Computed values

## FeCa₂O₄ [C2/m, #12]
r2SCAN+U results
E_form: -2.5 eV per atom

## rock-salt SnTe [Fm3̄m, #225]
r2SCAN results
theoretical minimum direct band gap: 0.13 eV
experiment: band gap 0.18 eV (rock salt)

## Ta₂TiAsN [Cmcm, #63]
PBE results
E_form: -0.9 eV per atom

## elpasolite (AlNaK₂F₆)
G0W0 with the Bethe-Salpeter equation (from r2SCAN) results
theoretical optical band gap (G0W0-BSE): 10.75 eV
energy of the lowest-lying direct excitonic state at the G₀W₀+BSE level: 10.75 eV
theoretical exciton binding energy included in the optical gap: 1.59 eV

## ReO3-type UO₃
LDA results
E_form: -3.2 eV per atom
experiment: formation enthalpy -1209 kJ/mol (298.15 K, evaluated calorimetric data)

## Al₃Ni₄Mg [R3̄m, #166]
r2SCAN results
density: 5.81 g/cm3
atomization energy per atom: 4.43 eV per atom
density of states at the Fermi energy: 0.447 per eV per atom

## MnMgBaGe₂ [I4̄m2, #119]
r2SCAN results
magnetization M: 0.0 μB per atom

## CoCsCl₄ [P1̄, #2]
r2SCAN+rVV10 results
magnetization M: 0.0 μB per atom

## YGeTe [P4/nmm, #129]
r2SCAN results
magnetization M: 0.0 μB per atom

## MnNiF₄ [C2/m, #12]
r2SCAN+U results
remark: the magnetic order is undecided
magnetization M: 0.5 μB per atom

## Sr2Bi2Te5 [P-3m1]
r2SCAN+rVV10 results
density: 6.32 g/cm3
formation energy ΔEcp relative to the most competing phases: 36 meV per atom
atomization energy per atom: 3.41 eV per atom

## InHgPd₂ [Fm3̄m, #225]
r2SCAN results
density: 12.59 g/cm3
formation energy ΔEcp relative to the most competing phases: 41 meV per atom
atomization energy per atom: 3.16 eV per atom
density of states at the Fermi energy: 0.35 per eV per atom

## LiCrSe2 [P-3m1]
r2SCAN+rVV10 results
E_form: -1.1 eV per atom

## Mn5VO8 [Cm]
r2SCAN+U results
remark: the magnetic order is undecided
maximum local magnetic moment: 4.02 μ_B
saturation magnetization: 0.00 T
absolute value of the spin polarization at EF: 0.0 %
ferromagnetic stabilization energy relative to the lowest competing magnetic order: -12.1 meV per magnetic atom

## Na5Mn6Pd12O36 [Cm]
r2SCAN+U results
density: 5.00 g/cm3
density of states at the Fermi energy: 0.10 per eV per atom

## CdFe2O4 [R3m]
r2SCAN+U results
E_form: -1.5 eV per atom
experiment: CdFe2O4 (Fd-3m): formation enthalpy -1065 kJ/mol (298 K)

## CaCuO2Br [P2221]
r2SCANh results
atomic volume: 19 Å³/atom

## zircon-type YAsO4 [I41/amd]
r2SCAN results
magnetization M: 0.0 μB per atom

## CsPt2In [I-42d]
r2SCAN results
atomic volume: 30 Å³/atom

## RbNaPdH2 [I4mm]
r2SCAN results
magnetization M: 0.0 μB per atom

## NiCu₄O₅ [Pmmn, #59], temperature: 1200
PET-OMat, by classical dynamics at 300 K results
linear thermal expansivity at 300 K by molecular dynamics using a universal machine-learned force field: 6.4 10⁻⁶/K

## Co₃Ni₁₁Na₃O₂₈ [P1, #1]
r2SCAN+rVV10 results
E_form: -1.2 eV per atom

## AgCsF₄ [I4/mcm, #140]
r2SCANh results
theoretical minimum direct band gap: 3.62 eV
density: 4.26 g/cm3

## ZnNaGeF₇ [Ima2, #46]
HSE06 results
theoretical band gap: 6.9 eV

## Tl₂Pt₃Na [P6₃/mmc, #194]
r2SCAN+rVV10 results
density: 13.33 g/cm3
formation energy ΔEcp relative to the most competing phases: 62 meV per atom
atomization energy per atom: 4.22 eV per atom
density of states at the Fermi energy: 0.43 per eV per atom

## KI [P63/mmc]
r2SCAN results
magnetization M: 0.0 μB per atom

## KCo2F7 [C2/m]
r2SCAN+U results
maximum local magnetic moment: 2.99 μ_B
saturation magnetization: 0.00 T
ferromagnetic stabilization energy relative to the lowest competing magnetic order: -68 meV per magnetic atom

## Na2BeF4 [I-42m]
r2SCAN+rVV10 results
E_form: -3.2 eV per atom

## Ni₈MnMgLa₂ [I4̄2d, #122]
r2SCAN results
magnetization M: 0.5 μB per atom

## CsInSnCl6 [P212121]
HSEsol results
theoretical band gap: 4.5 eV

## CuNa₂KO₂ [I4mm, #107]
HSE06 results
theoretical band gap: 3.3 eV

## Ga₂Cr [P6/mmm, #191]
PBE results
E_form: 0.1 eV per atom